ordered Al0.5Ga0.5N [R-3m] / r2SCAN / volume 8.9 Å³ per atom
YScIn2N4 [I-4m2] / r2SCAN / volume 12.9 Å³ per atom
half-Heusler niobium iron antimonide / PBEsol / GH 87.32 GPa / Young's modulus (Voigt–Reuss–Hill average) 226.2 GPa / C11 342.0 GPa / C12 105.4 GPa / C44 71.13 GPa
CsCl-type MgY, +1.6% uniaxial strain along [110] / CHGNet 0.3.0 (machine-learned potential) / volume 27.6 Å³ per atom; vs experiment: unstrained MgY (Pm-3m): volume = 27.65 Å³/atom (diffraction)
MgZnSSe [Pmm2], +2.4% biaxial strain in the (010) plane / PW91 / calculated electronic band gap 1.80 eV
TiSiC2 [P-4m2] / GW (G0W0@PBE) / calculated smallest direct gap 1.189 eV
anti-La2O3-type Mg3Sb2, +3% biaxial strain in the (0001) plane / r2SCAN / relative change in the (0001) interplanar spacing -1.526 %
fcc metallic silver / LDA / mean magnitude of the group velocity on the Fermi surface 14.31 10⁵ m/s
beta-HGaO2 [Pmn21] / PBEsol / calculated electronic band gap 3.44 eV; vs experiment: HGaO2 (Pnma): band gap = 4.9 eV (nanostructure, UV-vis absorption)
half-Heusler titanium nickel stannide [F-43m], at 7.5 GPa / WC / calculated electronic band gap 0.48 eV
NaCl-type strontium monosulfide / r2SCANh / calculated smallest direct gap 3.936 eV; vs experiment: smallest direct gap = 4.83 eV (NaCl structure, 2 K, at X)
beta-MgPd3 / PBEsol / density 9.575 g cm⁻³ / average distance from each atom to its closest neighbor 2.762 Å / length of lattice vector a 3.906 Å / mean Mg-site bond distance (CN = 12) 2.762 Å
B2 PdCu [Pm-3m] / PBE / B0 154 GPa
half-Heusler TiCoAs [F-43m] / LDA / volume 13.8 Å³ per atom
B2 ZrRu, +3% biaxial strain in the (001) plane, other dimensions held / PBEsol (remark: doubtful) / mean magnitude of the group velocity on the Fermi surface 5.557 10⁵ m/s
hcp elemental magnesium / PBEsol (remark: without LO-TO splitting) / maximum zone-center phonon frequency (no LO-TO splitting) 257 cm⁻¹; vs experiment: highest zone-centre phonon = 7.23 THz, or 241 cm⁻¹ (hcp, 290 K, Γ3+ mode, from force-constant fit to measured phonon data)
K2MgC2O6 [R-3m] / r2SCAN / formation energy per atom -2.09 eV/atom
Ta (elemental tantalum) [Im-3m], +1% biaxial strain in the (001) plane / optB88-vdW / ρλ figure of merit for basal-plane transport 4.262 10⁻¹⁶ Ω m² / ρλ along the c-axis 4.043 10⁻¹⁶ Ω m² / E_strained − E_unstrained 2.234 meV/atom / direction-averaged in-plane stress σip (positive for tension) 2.023 GPa
TiCuAl [I4mm] / EAM (force field) (remark: doubtful: it relaxed to a cell whose proportions differ from the given one's by over 8%) / volume 15.6 Å³ per atom
ZnSiN2 (zinc silicon nitride) [P3m1] / PBE+D3(BJ) (remark: without LO-TO splitting) / maximum zone-center phonon frequency (no LO-TO splitting) 1010 cm⁻¹
Rb3W [Fm-3m] / PBE / formation energy per atom 2.02 eV/atom
HfNiGe [F-43m], on the lattice of HfNiSn / HSE06 / calculated smallest direct gap 1.683 eV / maximum local spin moment 0.000 Bohr magnetons
B2 RuAl [Pm-3m] / vdW-DF-cx (remark: without LO-TO splitting) / maximum zone-center phonon frequency (no LO-TO splitting) 321 cm⁻¹
RhO2 [P42/mnm], at 6 GPa / PBEsol / length of lattice vector a 4.427 Å / cell parameter along the c axis 3.066 Å / density 7.455 g cm⁻³ / average distance from each atom to its closest neighbor 1.923 Å / shortest Rh nearest-neighbour distance 1.923 Å / distance from rhodium to the furthest atom in its first coordination sphere 1.952 Å; vs experiment: RhO2 (P42/mnm) at ambient pressure: density = 7.2 g/cm³; RhO2 (rutile, P42/mnm) at ambient pressure: a = 4.486, c = 3.088 Å